Crystal, Space group, Case, Method, Remark, Calculated band gap [eV], measured
GaAgS2(100), Pmn2_1, slab thickness = 7.8 Å, r²SCAN+rVV10, -, 1.83, bulk GaAgS2 (I-42d): band gap = 2.58 eV
D023 Al3Zr, I4/mmm, -, PBEsol, -, 0.00, "band gap = 0 eV (tetragonal, a metal, no gap)"
Ba2H2Br3Cl, Pm, -, GW (G0W0@HSE06), -, 7.29, -
NbTiGe(10-10), P-62m, slab thickness = 17.8 Å, HSE06, -, 0.00, -
Zn2MgSrGe2(11-20), P-3m1, slab thickness = 10.7 Å, LDA, -, 0.00, -
MgBaAsF, -, "(100) thin film, slab thickness of about 11 Å, indexed in the ordered cell, As atoms nearest the surface replaced with P", HSE06, -, 1.99, -
Cd2Mg2S3Se(010), Cm, slab thickness = 10.3 Å, sX-LDA, -, 2.77, -
Co(0001), R-3m, slab thickness = 22.6 Å, r2SCAN, -, 0.00, "bulk Co (phase not stated): band gap = 0 eV (a metal, no gap)"
SnGeBi4Te8, Cm, "two-dimensional (2D) nanosheet, 1-layer", HSE06@PBE, -, 0.52, -
Ga5Au2(001), C2/c, slab thickness = 12.3 Å, PBEsol+D3(BJ), -, 0.00, -
SnCs2BrI3(100), Immm, slab thickness = 8.6 Å, r²SCAN+D3(BJ), -, 1.45, -
MoW2Ge2Si4, I4mm, -, r2SCAN, -, 0.00, -
HgP2(001), P4_32_12, slab thickness = 9.8 Å, vdW-DF, -, 1.51, -
Ca2Ir2GaGe, P4mm, -, GAM, -, 0.00, -
Au8Sb, I4/mmm, -, OFR2, -, 0.00, -
Sn4Rh(001), I4_1/acd, slab thickness = 5.8 Å, HISS, -, 0.00, -
WMoIrAg, Pmm2, "(010) surface, 20.2 Å film", HSE06, -, 0.00, -
Ca6PdAu5, Cmmm, "(010) surface, 15.1 Å film", HISS, -, 0.00, -
SrAg2GaS4, -, "(100) film, about 10 Å thick (on the ordered crystal's own axes)", PBEsol, -, 0.00, -
SiSn(100), Pmna, "d_slab = 4.2 Å, hydrogen termination", r2SCAN, -, 1.90, -
TiSc4O4Se4(100), C2/m, slab thickness = 19.7 Å, HSE06, doubtful, 0.26, -
Mg2ScZn, I4/mmm, "(100) surface, 4.5 Å film", HSE06, -, 0.00, -
Sr2CuWO6, I4/m, "(100) surface, 10.7 Å film", HSE06, -, 2.09, -
SbAsO3, P2_1/c, "two-dimensional (2D) nanosheet, number of layers: 3", HISS, -, 5.28, -